Simulation summary

When La3Pt3InGaSn [Pm] (ε_biax = -1.5% in the (100) plane) is calculated with HSE06, the electronic density of states near the Fermi level (within about 0.2 eV) is 0.529 states/eV per atom, the strain-induced change in total energy is 5.519 meV atom⁻¹ and the mean biaxial stress (tension positive) is -2.597 GPa.
When Pb2PtO2F2 [I4/mmm] is calculated with OFR2, the calculated energy band gap is 0.00 eV.
When In7P2As3Sb2 [R3m] (ε_[0001] = +1.5%, uniaxial) is calculated with r2SCAN, the cell parameter a is 4.353 Å, the c lattice constant is 76.23 Å, the calculated density is 5.312 g cm⁻³, the average nearest-neighbor distance ⟨d_NN⟩ is 2.649 Å, the shortest Sb nearest-neighbour distance is 2.761 Å and the maximum first-shell Sb–neighbour separation r_max is 2.857 Å.
When V6RuPd [Pm-3] is calculated with r2SCAN, the cell parameter a is 4.766 Å, the calculated density is 7.873 g cm⁻³ and the average nearest-neighbor distance ⟨d_NN⟩ is 2.433 Å.
We ran HSE06 on NbRuMo6 [P4/mmm] (remark: doubtful: it includes the strain energy of another functional's geometry) and found that its E_f is 0.04 eV atom⁻¹.
When SnGeSe3 [P-31m] is calculated with LDA, the electronic density of states near the Fermi level (within about 0.2 eV) is 0.435 states/eV per atom.
When ZrFeRhIn [F-43m] is calculated with PBEsol (remark: without LO-TO splitting), the maximum zone-center phonon frequency (no LO-TO splitting) is 210 cm-1.
We ran HSE06 on Ti3Ru4Zn [R-3m] and found that its electronic density of states near the Fermi level (within about 0.2 eV) is 0.438 states/eV per atom.
When MgMnCl4 [P2/m] is calculated with rev-vdW-DF2, the magnetic moment per atom is 0.83 μB/atom.
We ran r2SCAN on Cd4SnSe2Te3 [Imm2] and found that its electronic density of states near the Fermi level (within about 0.2 eV) is 0.157 states/eV per atom.
We ran WC on La5As4Bi [I4/mmm] (remark: doubtful: it includes the strain energy of another functional's geometry) and found that its E_f is -1.42 eV atom⁻¹.
When 1T-ZrTe2 [P-3m1] (+1% uniaxial strain along [11-20]) is calculated with LDA, the electronic density of states near the Fermi level (within about 0.2 eV) is 0.312 states/eV per atom and the Fermi velocity averaged over the Fermi surface is 4.287 10⁵ m/s.
We ran SevenNet-0 (machine-learned potential) on Y2TaP3O [Immm] and found that its lowest ω_opt(Γ) (< 0 if imaginary) is 42.40 cm-1.
We ran r²SCAN+D3(BJ) on NbSnS2Se2 [C2/m] (+1.5% shear strain between [010] and [001]) and found that its average nearest-neighbor distance ⟨d_NN⟩ is 2.556 Å, its shortest Nb nearest-neighbour distance is 2.491 Å and its maximum first-shell Nb–neighbour separation r_max is 2.606 Å.
When Zr7Rh6 [R-3m] is calculated with PBEsol, the electronic density of states near the Fermi level (within about 0.4 eV) is 0.827 states/eV per atom.
We ran HSE06 on AlB3N4 [Amm2] and found that its calculated minimum vertical band gap is 7.044 eV and its orientationally averaged effective hole mass (harmonic average) is 1.197 m₀.
We ran MACE-MPA-0 (machine-learned potential) on Ti6CoPt [I4/mmm] ((001) in-plane biaxial strain of +2%, no out-of-plane cell relaxation) and found that its strain-induced change in total energy is 12.60 meV atom⁻¹ and its mean biaxial stress (tension positive) is 6.074 GPa.
We ran LDA (VWN) on CrMn2Ir [Fm-3m] (remark: doubtful) and found that its electronic density of states near the Fermi level (within about 0.2 eV) is 0.692 states/eV per atom, its Fermi velocity averaged over the Fermi surface is 2.173 10⁵ m/s, its spin polarization around the Fermi energy is 41.42 % and its max. atomic spin moment m_s is 3.267 μ_B.
When PdAl2 [Fm-3m] (ε_biax = -1.5% in the (110) plane) is calculated with HSE12s, the calculated energy band gap is 0.00 eV.
When Zr2VS4Se2 [Cm] is calculated with rev-vdW-DF2, the E_f is -1.32 eV atom⁻¹.
We ran HSE06 on AgCdHgBSe4 [I-4] (ε_[100] = +3%, uniaxial) and found that its calculated minimum vertical band gap is 0.820 eV, its strain-induced change in total energy is 2.856 meV atom⁻¹ and its σ (uniaxial, tension positive) is 1.325 GPa.
When Mg2HgC3N6 [C2/m] is calculated with r2SCAN, the mean distance d_avg of the 6 nearest atoms from the Mg site is 2.205 Å.
When Ta3Au2 [I4/mmm] is calculated with EAM (force field) (remark: doubtful: it relaxed to a cell whose proportions differ from the given one's by over 8%), the incompressibility is 159 GPa.
When C4H5NO3 [P212121] (external pressure of 1 GPa) is calculated with rVV10, the atomic volume is 8.5 Å³ per atom. Experimentally, C4H5NO3 (P212121) at ambient pressure has a volume of 9.60 Å³/atom (295 K, diffraction).